{"formula": "C4Cl3CoO4Si", "sg": "R3, no. 146", "case": "+0.75% strain applied along the [11-20] axis", "xc": "HSE06+D3", "cell length c [Å]": 8.971, "theoretical density [g/cm^3]": 1.949, "nearest-neighbor distance averaged over all atoms [Å]": 1.469, "shortest O nearest-neighbour distance [Å]": 1.135, "maximum distance from O to its first-shell neighbors [Å]": 1.142, "average transverse strain [%]": -0.298}
{"formula": "InTlB2O6", "sg": "R-3, no. 148", "case": "biaxially strained by -3% in the (11-20) plane", "xc": "r²SCAN", "cell length c [Å]": 15.34, "theoretical density [g/cm^3]": 6.800, "nearest-neighbor distance averaged over all atoms [Å]": 1.528, "shortest In nearest-neighbour distance [Å]": 2.108, "maximum distance from In to its first-shell neighbors [Å]": 2.178, "out-of-plane strain ε_⊥ for the (11-20) orientation [%]": 2.728}
{"formula": "In6Co", "sg": "P4/mmm, no. 123", "case": "+2% strain applied along the [100] axis", "xc": "r²SCAN", "cell length c [Å]": 8.054, "theoretical density [g/cm^3]": 7.627, "nearest-neighbor distance averaged over all atoms [Å]": 2.831, "shortest In nearest-neighbour distance [Å]": 2.676, "maximum distance from In to its first-shell neighbors [Å]": 3.418, "average transverse strain [%]": -0.655}
{"formula": "BaNa4As2", "sg": "R-3m, no. 166", "case": "biaxially strained by +3% in the (10-10) plane", "xc": "HSE", "cell length c [Å]": 26.98, "theoretical density [g/cm^3]": 3.186, "nearest-neighbor distance averaged over all atoms [Å]": 3.031, "shortest Ba nearest-neighbour distance [Å]": 3.524, "maximum distance from Ba to its first-shell neighbors [Å]": 3.738, "out-of-plane strain ε_⊥ for the (10-10) orientation [%]": -1.497}
{"formula": "bismuth oxyselenide (Bi2O2Se)", "sg": "I4/mmm, no. 139", "case": "-1.5% strain applied along the [100] axis", "xc": "HSE", "cell length c [Å]": 12.29, "theoretical density [g/cm^3]": 9.609, "nearest-neighbor distance averaged over all atoms [Å]": 2.491, "shortest Se nearest-neighbour distance [Å]": 3.274, "maximum distance from Se to its first-shell neighbors [Å]": 3.898, "average transverse strain [%]": 0.465, "expt.": "unstrained Bi2O2Se (I4/mmm): a = 3.891, c = 12.21 Å (quoted from Boller 1973)"}
{"formula": "kesterite CZTS", "case": "-1.2% strain applied along the [110] axis", "xc": "HSE", "cell length c [Å]": 10.95, "theoretical density [g/cm^3]": 4.545, "nearest-neighbor distance averaged over all atoms [Å]": 2.339, "shortest Zn nearest-neighbour distance [Å]": 2.347, "maximum distance from Zn to its first-shell neighbors [Å]": 2.350, "average transverse strain [%]": 0.353, "expt.": "unstrained Cu2ZnSnS4 (kesterite, I-4): a = 5.427, c = 10.854 Å, density 4.56 g/cm³"}
{"formula": "Al3Ti9C2N", "sg": "P-3m1, no. 164", "case": "biaxially strained by -2.4% in the (10-10) plane", "xc": "r²SCAN", "cell length c [Å]": 7.020, "theoretical density [g/cm^3]": 4.369, "nearest-neighbor distance averaged over all atoms [Å]": 2.213, "shortest N nearest-neighbour distance [Å]": 2.030, "maximum distance from N to its first-shell neighbors [Å]": 2.079, "out-of-plane strain ε_⊥ for the (10-10) orientation [%]": 2.147}
{"formula": "ScPd2Ga4", "sg": "R-3m", "case": "-1% uniaxial strain along [11-20]", "xc": "r²SCAN", "cell length c [Å]": 21.48, "theoretical density [g/cm^3]": 7.664, "nearest-neighbor distance averaged over all atoms [Å]": 2.584, "shortest Ga nearest-neighbour distance [Å]": 2.549, "maximum distance from Ga to its first-shell neighbors [Å]": 3.008, "average transverse strain [%]": 0.375}
{"formula": "NiPt3S8", "sg": "R-3m, no. 166", "case": "biaxially strained by +2.4% in the (10-10) plane", "xc": "HSE06+D3", "cell length c [Å]": 17.03, "theoretical density [g/cm^3]": 6.246, "nearest-neighbor distance averaged over all atoms [Å]": 2.309, "shortest S nearest-neighbour distance [Å]": 2.262, "maximum distance from S to its first-shell neighbors [Å]": 2.378, "out-of-plane strain ε_⊥ for the (10-10) orientation [%]": -0.798}
{"formula": "Au8Ni", "sg": "I4/mmm, no. 139", "case": "+2% strain applied along the [100] axis", "xc": "r²SCAN", "cell length c [Å]": 3.959, "theoretical density [g/cm^3]": 17.88, "nearest-neighbor distance averaged over all atoms [Å]": 2.815, "shortest Au nearest-neighbour distance [Å]": 2.794, "maximum distance from Au to its first-shell neighbors [Å]": 3.046, "average transverse strain [%]": -0.857}
{"formula": "Fe2SmC2", "sg": "I4/mmm, no. 139", "case": "biaxially strained by +3% in the (100) plane", "xc": "GGA-PBEsol", "cell length c [Å]": 10.17, "theoretical density [g/cm^3]": 7.886, "nearest-neighbor distance averaged over all atoms [Å]": 2.103, "shortest Fe nearest-neighbour distance [Å]": 1.884, "maximum distance from Fe to its first-shell neighbors [Å]": 1.935, "out-of-plane strain ε_⊥ for the (100) orientation [%]": -1.487}
{"formula": "Hf6CN2", "sg": "P-31m, no. 162", "case": "biaxially strained by -1.5% in the (10-10) plane", "xc": "r²SCAN", "cell length c [Å]": 5.133, "theoretical density [g/cm^3]": 13.29, "nearest-neighbor distance averaged over all atoms [Å]": 2.229, "shortest C nearest-neighbour distance [Å]": 2.235, "maximum distance from C to its first-shell neighbors [Å]": 2.269, "out-of-plane strain ε_⊥ for the (10-10) orientation [%]": 0.702}
{"formula": "ordered Si0.3Ge0.7", "sg": "I-4m2, no. 119", "case": "+1.6% strain applied along the [100] axis", "xc": "HSE", "cell length c [Å]": 27.78, "theoretical density [g/cm^3]": 4.448, "nearest-neighbor distance averaged over all atoms [Å]": 2.421, "shortest Si nearest-neighbour distance [Å]": 2.380, "maximum distance from Si to its first-shell neighbors [Å]": 2.425, "average transverse strain [%]": -0.305}
{"formula": "1T-VS2", "sg": "P-3m1", "case": "-0.5% biaxial strain in the (10-10) plane", "xc": "r²SCAN+D3(BJ)", "cell length c [Å]": 5.750, "theoretical density [g/cm^3]": 3.818, "nearest-neighbor distance averaged over all atoms [Å]": 2.332, "shortest V nearest-neighbour distance [Å]": 2.332, "maximum distance from V to its first-shell neighbors [Å]": 2.336, "out-of-plane strain ε_⊥ for the (10-10) orientation [%]": 0.110, "expt.": "unstrained VS2 (P-3m1): a = 3.22, c = 5.75 Å"}
{"formula": "orthorhombic CHN", "sg": "Imm2", "xc": "HSE06+D3", "cell length c [Å]": 4.241, "theoretical density [g/cm^3]": 1.093, "nearest-neighbor distance averaged over all atoms [Å]": 1.106}
{"formula": "Sn2WMoS8", "sg": "P3m1", "case": "-0.5% uniaxial strain along [1-100]", "xc": "rev-vdW-DF2", "remark": "doubtful: the cells may differ in a second way, such as a distortion that only some of them made, so their differences needn't come from the stated change", "cell length c [Å]": 24.36, "theoretical density [g/cm^3]": 5.340, "nearest-neighbor distance averaged over all atoms [Å]": 2.470, "average transverse strain [%]": 0.244}
{"formula": "chalcopyrite silver gallium sulfide", "sg": "I-42d, no. 122", "xc": "r²SCAN", "remark": "doubtful: two programs disagree under PBEsol", "cell length c [Å]": 10.40, "shortest S nearest-neighbour distance [Å]": 2.287, "expt.": "a = 5.754, c = 10.3 Å (chalcopyrite)"}
{"formula": "Sc5Pt4Sn", "sg": "P4/mmm", "case": "+0.8% uniaxial strain along [100]", "xc": "r²SCAN", "remark": "doubtful: the k-mesh, or the interpolation on it, may be too coarse", "cell length c [Å]": 17.62, "shortest Sc nearest-neighbour distance [Å]": 2.838, "average transverse strain [%]": -0.330}
{"formula": "Ga2Se3", "sg": "P61", "case": "+0.5% biaxial strain in the (10-10) plane", "xc": "HSE", "cell length c [Å]": 19.18, "theoretical density [g/cm^3]": 4.866, "nearest-neighbor distance averaged over all atoms [Å]": 2.384, "shortest Se nearest-neighbour distance [Å]": 2.336, "maximum distance from Se to its first-shell neighbors [Å]": 2.481, "out-of-plane strain ε_⊥ for the (10-10) orientation [%]": -0.353}
{"formula": "montroydite (mercuric oxide)", "xc": "rev-vdW-DF2", "cell length c [Å]": 3.591, "theoretical density [g/cm^3]": 10.79, "expt.": "a = 6.612, b = 5.52, c = 3.521 Å (on the paper's own axes), density 11.14 g/cm³ (montroydite, orthorhombic)"}
{"formula": "B2PAs", "sg": "R3m, no. 160", "case": "biaxially strained by +2.4% in the (10-10) plane", "xc": "GGA-PBEsol", "cell length c [Å]": 16.50, "theoretical density [g/cm^3]": 4.042, "nearest-neighbor distance averaged over all atoms [Å]": 2.003, "shortest As nearest-neighbour distance [Å]": 2.042, "maximum distance from As to its first-shell neighbors [Å]": 2.125, "out-of-plane strain ε_⊥ for the (10-10) orientation [%]": -0.674}
{"formula": "NiLi4N2", "sg": "Immm, no. 71", "xc": "r²SCAN", "remark": "not the ground state; doubtful: two programs disagree under PBEsol", "cell length c [Å]": 9.698, "⟨d⟩ from the Ni site to its 2 NNs [Å]": 1.739}
{"formula": "HfRb4Se4", "sg": "I-42m, no. 121", "case": "biaxially strained by +1.5% in the (001) plane", "xc": "HSE", "remark": "doubtful: two programs disagree under PBEsol", "cell length c [Å]": 13.83}
{"formula": "C8H6F3NO", "sg": "P-1", "xc": "r²SCAN+D3(BJ)", "remark": "doubtful: two programs disagree under rVV10", "cell length c [Å]": 11.26}
{"formula": "Al3In3P5Sb", "sg": "P3m1, no. 156", "case": "biaxially strained by +3% in the (10-10) plane", "xc": "r²SCAN", "cell length c [Å]": 20.84, "theoretical density [g/cm^3]": 3.845, "nearest-neighbor distance averaged over all atoms [Å]": 2.494, "shortest Al nearest-neighbour distance [Å]": 2.399, "maximum distance from Al to its first-shell neighbors [Å]": 2.719, "out-of-plane strain ε_⊥ for the (10-10) orientation [%]": -2.061}
{"formula": "Ge2Sb2Se5", "sg": "Cm, no. 8", "case": "+1.5% strain applied along the [100] axis", "xc": "r²SCAN", "remark": "doubtful: the cells may differ in a second way, such as a distortion that only some of them made, so their differences needn't come from the stated change", "cell length c [Å]": 9.146, "theoretical density [g/cm^3]": 5.410, "nearest-neighbor distance averaged over all atoms [Å]": 2.606, "shortest Sb nearest-neighbour distance [Å]": 2.627, "maximum distance from Sb to its first-shell neighbors [Å]": 3.125, "average transverse strain [%]": -0.601}
{"formula": "Be5Hg3S7Se", "sg": "P3m1, no. 156", "case": "biaxially strained by +2.4% in the (10-10) plane", "xc": "HSE", "cell length c [Å]": 25.82, "theoretical density [g/cm^3]": 5.170, "nearest-neighbor distance averaged over all atoms [Å]": 2.227, "shortest Hg nearest-neighbour distance [Å]": 2.494, "maximum distance from Hg to its first-shell neighbors [Å]": 2.551, "out-of-plane strain ε_⊥ for the (10-10) orientation [%]": -1.850}
{"formula": "Ti2CoCuAl4", "sg": "R-3m", "case": "-0.5% biaxial strain in the (11-20) plane", "xc": "r²SCAN", "cell length c [Å]": 20.62, "theoretical density [g/cm^3]": 4.837, "nearest-neighbor distance averaged over all atoms [Å]": 2.504, "shortest Cu nearest-neighbour distance [Å]": 2.690, "maximum distance from Cu to its first-shell neighbors [Å]": 2.913, "out-of-plane strain ε_⊥ for the (11-20) orientation [%]": 0.709}
{"formula": "InHf2N", "sg": "R-3m, no. 166", "case": "-1% strain applied along the [11-20] axis", "xc": "r²SCAN", "cell length c [Å]": 22.37, "theoretical density [g/cm^3]": 12.16, "nearest-neighbor distance averaged over all atoms [Å]": 2.445, "shortest N nearest-neighbour distance [Å]": 2.231, "maximum distance from N to its first-shell neighbors [Å]": 2.244, "average transverse strain [%]": 0.244}
{"formula": "ditantalum boride (Ta2B)", "sg": "I4/mcm, no. 140", "case": "+1.5% strain applied along the [100] axis", "xc": "r²SCAN", "cell length c [Å]": 4.850, "theoretical density [g/cm^3]": 15.02, "nearest-neighbor distance averaged over all atoms [Å]": 2.462, "shortest Ta nearest-neighbour distance [Å]": 2.480, "maximum distance from Ta to its first-shell neighbors [Å]": 3.119, "average transverse strain [%]": -0.302, "expt.": "unstrained Ta2B (CuAl2 type, I4/mcm): c = 4.867 Å; unstrained Ta2B (tetragonal, I4/mcm): density 15.21 g/cm³ (theoretical density from lattice)"}
{"formula": "β-uranium disilicide", "case": "biaxially strained by +1% in the (10-10) plane", "xc": "GGA-PBEsol", "cell length c [Å]": 3.793, "theoretical density [g/cm^3]": 9.302, "nearest-neighbor distance averaged over all atoms [Å]": 2.521, "shortest U nearest-neighbour distance [Å]": 2.964, "maximum distance from U to its first-shell neighbors [Å]": 3.000, "out-of-plane strain ε_⊥ for the (10-10) orientation [%]": -1.008, "expt.": "unstrained USi2 (P6/mmm): a = 3.839, c = 4.72 Å (diffraction); unstrained USi2 (β, hexagonal, P6/mmm): density 9.25 g/cm³ (X-ray density)"}
{"formula": "Ca2BaNP", "sg": "P4/mmm, no. 123", "case": "at a pressure of 4.5 GPa", "xc": "r²SCAN", "remark": "doubtful", "cell length c [Å]": 5.195}